First-principles data

Calculations on intermetallic CaPd3Ga2 in P6/mmm with DFT (r2SCAN) yield a theoretical E_g of 0.0 eV. With hybrid DFT (HSE06), we obtain for the potassium zinc rhenium nitride KZn2ReN4 in I-42m a theoretical E_g of 1.5 eV. With r2SCAN+rVV10, we obtain for the yttrium iodide Y5I8 in C2/m a theoretical E_g of 0.0 eV. With r2SCAN+rVV10, we obtain for BeNH in Pmn21 a theoretical E_g of 4.2 eV. With DFT-PBEsol, we obtain for the cesium potassium copper silicide CsK2CuSi4 in Ama2 a theoretical E_g of 1.4 eV. Calculations on BaGe3Te4 in R-3m with r2SCAN+rVV10 yield a theoretical E_g of 0.9 eV. Calculations on Rb(AsF3)(BF4) in P213 with hybrid DFT (HSE06) yield a theoretical E_g of 8.1 eV. With hybrid DFT (HSE06), we obtain for Y4N2S3 in P-3m1 a theoretical E_g of 2.4 eV. With DD-r2SCANH, we obtain for ScAlCO in P63mc a theoretical E_g of 2.4 eV. With evGW0, we obtain for the barium bismuth niobium oxide Ba2BiNbO6 in R-3 a theoretical E_g of 3.5 eV. Measurements on Ba2BiNbO6 (double perovskite, R-3) find a band gap of 2.8 eV (film, 300 K, UV-vis-NIR absorption). Calculations on the zinc fluoride ZnF3 in R-3c with DFT (r2SCAN) yield a theoretical E_g of 0.0 eV. With DFT (r2SCAN), we obtain for the calcium magnesium titanium oxide CaMgTi2O6 in R3 a theoretical E_g of 3.8 eV. With hybrid DFT (HSE06), we obtain for BaHgAsH in P3m1 a theoretical E_g of 0.6 eV. With hybrid DFT (HSE06), we obtain for the zinc tungsten nitride Zn3WN4 in P-43m a theoretical E_g of 3.1 eV. As measured, Zn3WN4 (Pmn21) has a band gap of 4.0 eV (powder, diffuse reflectance). With HSE06+D3, we obtain for Zn2H3(BF4) in C2 a theoretical E_g of 5.4 eV. Calculations on the strontium iodide SrI2 in Pnnm with hybrid DFT (HSE06) yield a theoretical E_g of 4.9 eV. Calculations on ScOI in Pmmn with DD-r2SCANH with spin-orbit coupling yield a theoretical E_g of 3.9 eV. Calculations on the barium lead titanium oxide BaPbTi2O6 in P4mm with hybrid DFT (HSE06) yield a theoretical E_g of 3.0 eV. Calculations on IrIBr2 in C2/m with hybrid DFT (HSE06) yield a theoretical E_g of 2.3 eV. Calculations on LiH3As2O7 in C2/m with hybrid DFT (HSE06) yield a theoretical E_g of 5.7 eV. Calculations on the nickel manganese sulfide NiMn4S5 in I4/m with hybrid DFT (HSE06) yield a theoretical E_g of 2.2 eV. With DD-RSH-CAM with spin-orbit coupling, we obtain for InAlSb2 in P-4m2 a theoretical E_g of 1.1 eV. With hybrid DFT (HSE06), we obtain for the potassium silver arsenide K3Ag3As2 in R-3m a theoretical E_g of 1.7 eV. Calculations on Li2CaTeI2 in I4/mmm with hybrid DFT (HSE06) yield a theoretical E_g of 3.1 eV. With hybrid DFT (HSE06), we obtain for the hafnium titanium sulfide HfTi2S6 in C2/m a theoretical E_g of 1.0 eV. Calculations on CaCoSi in P4/nmm with DFT (r2SCAN) yield a theoretical E_g of 0.0 eV. Calculations on the thallium tin iodide Tl2SnI4 in Pbam with r2SCAN+rVV10 yield a theoretical E_g of 2.1 eV. Calculations on K6BaP8O20 in P-1 with r2SCAN+rVV10 yield a theoretical E_g of 5.5 eV. With hybrid DFT (HSE06), we obtain for the lithium beryllium arsenide LiBeAs in P4/nmm a theoretical E_g of 1.6 eV. Calculations on the lithium zinc chloride Li2ZnCl4 in Fd-3m with DD-r2SCANH with spin-orbit coupling yield a theoretical E_g of 7.6 eV. With DFT (r2SCAN), we obtain for the sodium titanium oxide Na4Ti11O24 in Cmcm a theoretical E_g of 3.4 eV. Calculations on the lithium aluminum tin arsenide LiAlSn2As4 in Pc (start: r²SCAN) with GW (G0W0 from r2SCAN) yield a theoretical E_g of 1.5 eV.